First-principles data

1. GaLiCs2H4F2 (C2/m): PET-MAD-S 1.6 (machine-learned potential) shear modulus (Hill average) 11.98 GPa, Young's modulus (Hill average) 30.18 GPa, highest zone-centre vibration of the computed cell 1493 cm⁻¹, energy of mixing from Cs2LiGaF6 and Cs2LiGaH6 in the P-3m1 structure -9.619 meV/atom, Poisson's ratio (Hill average) 0.259, longitudinal speed of sound in a polycrystal 3.107 km/s
2. ZrHf2S4TeSe (Cm): PET-OMAD-S+D3(BJ) (machine-learned potential) shear modulus (Hill average) 30.69 GPa, Young's modulus (Hill average) 73.98 GPa, highest zone-centre vibration of the computed cell 315.2 cm⁻¹, energy of mixing from Hf2ZrS4Se2 and Hf2ZrS4Te2 in the C2/m structure 3.047 meV/atom, Poisson's ratio (Hill average) 0.205
3. Pd2GeSi (Pmn21): PET-OMat-S (machine-learned potential) shear modulus (Hill average) 44.80 GPa, Young's modulus (Hill average) 121.0 GPa
4. Al2AsSb (R3m): PET-OMat-S+D3(BJ) (machine-learned potential) shear modulus (Hill average) 31.23 GPa, Young's modulus (Hill average) 80.03 GPa, elastic constant C11 106.8 GPa, elastic constant C12 38.60 GPa, elastic constant C13 34.60 GPa, elastic constant C33 119.9 GPa
5. Sn2GeSe6 (C2/m): PET-OMat-S+D3(BJ) (machine-learned potential) shear modulus (Hill average) 14.63 GPa, Young's modulus (Hill average) 37.98 GPa, Poisson's ratio (Hill average) 0.298
6. NiCuAl (P3m1): EAM (force field) (remark: doubtful: it relaxed to a cell whose proportions differ from the given one's by over 8%) shear modulus (Hill average) 24.65 GPa, Young's modulus (Hill average) 65.87 GPa, elastic constant C11 109.5 GPa, elastic constant C12 48.81 GPa, elastic constant C13 38.94 GPa, elastic constant C33 131.0 GPa
7. Rb3CsCl2Br2 (I4/mmm): PET-OMAD-S (machine-learned potential) shear modulus (Hill average) 7.11 GPa, Young's modulus (Hill average) 18.28 GPa, highest zone-centre vibration of the computed cell 116.9 cm⁻¹, energy of mixing from Cs2ClBr and Rb2ClBr in the P4/mmm structure 2.779 meV/atom, Poisson's ratio (Hill average) 0.285, longitudinal speed of sound in a polycrystal 2.688 km/s
8. Y4O4TeSe (Cmmm): MACE-MPA-0 (machine-learned potential) shear modulus (Hill average) 23.38 GPa, Young's modulus (Hill average) 63.22 GPa, highest zone-centre vibration of the computed cell 556.4 cm⁻¹, Poisson's ratio (Hill average) 0.352, longitudinal speed of sound in a polycrystal 4.279 km/s, transverse speed of sound in a polycrystal 2.045 km/s
9. Al6Ca3SrO13 (R3m): rigid-ion Morse (force field) shear modulus (Hill average) 24.90 GPa, Young's modulus (Hill average) 68.60 GPa, highest zone-centre vibration of the computed cell 845.1 cm⁻¹, energy of mixing from Ca4Al6O13 and Sr4Al6O13 in the I-43m structure 2.532 meV/atom
10. V3Al3Bi2Sb (C2): PET-OMat-S (machine-learned potential) shear modulus (Hill average) 64.09 GPa, Young's modulus (Hill average) 158.4 GPa, highest zone-centre vibration of the computed cell 309.3 cm⁻¹, energy of mixing from VAlBi and VAlSb in the P3112 structure 8.289 meV/atom
11. Ge2N2O (Cmc21): PBEsol shear modulus (Hill average) 59.86 GPa, Young's modulus (Hill average) 143.1 GPa, Poisson's ratio (Hill average) 0.195, longitudinal speed of sound in a polycrystal 5.902 km/s, transverse speed of sound in a polycrystal 3.633 km/s, elastic Debye temperature 496.9 K
12. Ta2NbVN4 (P3m1): PET-MAD-S 1.6 (machine-learned potential) shear modulus (Hill average) 178.9 GPa, Young's modulus (Hill average) 440.7 GPa, elastic constant C11 518.5 GPa, elastic constant C12 195.5 GPa, elastic constant C13 104.3 GPa, elastic constant C33 618.8 GPa
13. Sn4RbCsCl5Br5 (P1): PBEsol shear modulus (Hill average) 10.48 GPa, Young's modulus (Hill average) 26.40 GPa, highest zone-centre vibration of the computed cell 219.9 cm⁻¹, energy of mixing from Cs2Sn4Cl5Br5 and Rb2Sn4Cl5Br5 in the Cm structure 0.773 meV/atom, Poisson's ratio (Hill average) 0.260, longitudinal speed of sound in a polycrystal 2.713 km/s
14. gallane (Fd-3m): PBE shear modulus (Hill average) 28.70 GPa, Young's modulus (Hill average) 66.47 GPa, elastic constant C11 63.67 GPa, elastic constant C12 16.76 GPa, elastic constant C44 32.84 GPa
15. AgAu4 (R-3m): MACE-MPA-0 (machine-learned potential) shear modulus (Hill average) 21.86 GPa, Young's modulus (Hill average) 61.89 GPa, elastic constant C11 158.2 GPa, elastic constant C12 108.2 GPa, elastic constant C13 100.5 GPa, elastic constant C33 164.8 GPa
16. AlScInYN4 (P2/m): PBE shear modulus (Hill average) 99.59 GPa, Young's modulus (Hill average) 252.8 GPa, highest zone-centre vibration of the computed cell 609.1 cm⁻¹, Poisson's ratio (Hill average) 0.269, longitudinal speed of sound in a polycrystal 7.385 km/s, transverse speed of sound in a polycrystal 4.150 km/s
17. ZnHgSeTe (P3m1): PBEsol shear modulus (Hill average) 18.17 GPa, Young's modulus (Hill average) 48.71 GPa, elastic constant C11 74.96 GPa, elastic constant C12 40.60 GPa, elastic constant C13 33.27 GPa, elastic constant C33 95.81 GPa
18. ZrHfCo4Si2Ge2 (Amm2): MACE-MPA-0 (machine-learned potential) shear modulus (Hill average) 80.35 GPa, Young's modulus (Hill average) 208.5 GPa, highest zone-centre vibration of the computed cell 407.6 cm⁻¹, energy of mixing from Co4HfZrSi4 and Co4HfZrGe4 in the Cmmm structure 0.991 meV/atom, Poisson's ratio (Hill average) 0.297, longitudinal speed of sound in a polycrystal 5.776 km/s
19. Ni2CoSi4Ge2 (Imm2): MACE-MPA-0 (machine-learned potential) shear modulus (Hill average) 48.33 GPa, Young's modulus (Hill average) 130.7 GPa, highest zone-centre vibration of the computed cell 339.7 cm⁻¹, energy of mixing from CoNi2Si6 and CoNi2Ge6 in the Immm structure 29.14 meV/atom, Poisson's ratio (Hill average) 0.352, longitudinal speed of sound in a polycrystal 6.102 km/s
20. Si3Ge2C3 (Fmm2): WC shear modulus (Hill average) 116.5 GPa, Young's modulus (Hill average) 280.8 GPa
21. AlInCs2Cl6 (Fm-3m): PBEsol shear modulus (Hill average) 9.02 GPa, Young's modulus (Hill average) 23.99 GPa, elastic constant C11 48.28 GPa, elastic constant C12 11.15 GPa, elastic constant C44 5.31 GPa, Poisson's ratio (Hill average) 0.330
22. Nb5TaCo2S12 (P321): PET-OMat-S (machine-learned potential) shear modulus (Hill average) 62.64 GPa, Young's modulus (Hill average) 149.1 GPa, highest zone-centre vibration of the computed cell 401.7 cm⁻¹, energy of mixing from CoTa3S6 and CoNb3S6 in the P6322 structure -0.065 meV/atom
23. TaTiGe2Si2 (C2): PET-OMAD-S (machine-learned potential) shear modulus (Hill average) 107.2 GPa, Young's modulus (Hill average) 259.3 GPa
24. Hg2TeSe (P-4m2): PBEsol (remark: doubtful) shear modulus (Hill average) 11.90 GPa, Young's modulus (Hill average) 32.86 GPa, Poisson's ratio (Hill average) 0.381, longitudinal speed of sound in a polycrystal 2.793 km/s, transverse speed of sound in a polycrystal 1.224 km/s, elastic Debye temperature 129.9 K
25. FeTa (Pm-3m): EAM (force field) shear modulus (Hill average) 48.84 GPa, Young's modulus (Hill average) 134.1 GPa, energy of mixing from Ta and Fe in the Im-3m structure -425.7 meV/atom, Poisson's ratio (Hill average) 0.373, longitudinal speed of sound in a polycrystal 4.122 km/s, transverse speed of sound in a polycrystal 1.855 km/s [measured: Ta0.5Fe0.5 (alloy, R-3m): Young's modulus = 271 GPa (nanoindentation)]
26. NiCo5Fe6 (Cmmm): EAM (force field) shear modulus (Hill average) 63.87 GPa, Young's modulus (Hill average) 171.1 GPa, Poisson's ratio (Hill average) 0.340, longitudinal speed of sound in a polycrystal 5.607 km/s, transverse speed of sound in a polycrystal 2.764 km/s, elastic Debye temperature 410.6 K
27. RuNiCu (I4mm): MACE-MPA-0 (machine-learned potential) shear modulus (Hill average) 81.81 GPa, Young's modulus (Hill average) 215.1 GPa, elastic constant C11 291.6 GPa, elastic constant C12 131.7 GPa, elastic constant C13 159.0 GPa, elastic constant C33 254.9 GPa
28. ZnAg4MgLi2 (R-3m): PET-OMAD-S (machine-learned potential) shear modulus (Hill average) 18.39 GPa, Young's modulus (Hill average) 50.55 GPa
29. Cd2Zn4S3TeSe2 (Cm): Stillinger-Weber (force field) shear modulus (Hill average) 33.30 GPa, Young's modulus (Hill average) 86.77 GPa, highest zone-centre vibration of the computed cell 432.6 cm⁻¹, energy of mixing from Cd2Zn4S3Te3 and Cd2Zn4S3Se3 in the Cm structure 21.86 meV/atom, Poisson's ratio (Hill average) 0.303, longitudinal speed of sound in a polycrystal 4.828 km/s
30. Al2NP (R3m): PBE shear modulus (Hill average) 52.30 GPa, Young's modulus (Hill average) 135.3 GPa, elastic constant C11 175.6 GPa, elastic constant C12 77.30 GPa, elastic constant C13 54.64 GPa, elastic constant C33 269.1 GPa
31. Pb5SeTe4 (C2/m): PBE shear modulus (Hill average) 24.33 GPa, Young's modulus (Hill average) 60.65 GPa, Poisson's ratio (Hill average) 0.246, longitudinal speed of sound in a polycrystal 3.030 km/s, transverse speed of sound in a polycrystal 1.758 km/s
32. W2P3N (Cm): PBEsol shear modulus (Hill average) 93.25 GPa, Young's modulus (Hill average) 241.5 GPa, highest zone-centre vibration of the computed cell 688.9 cm⁻¹, energy of mixing from WN2 and WP2 in the P-6m2 structure 166.3 meV/atom, Poisson's ratio (Hill average) 0.295, longitudinal speed of sound in a polycrystal 5.905 km/s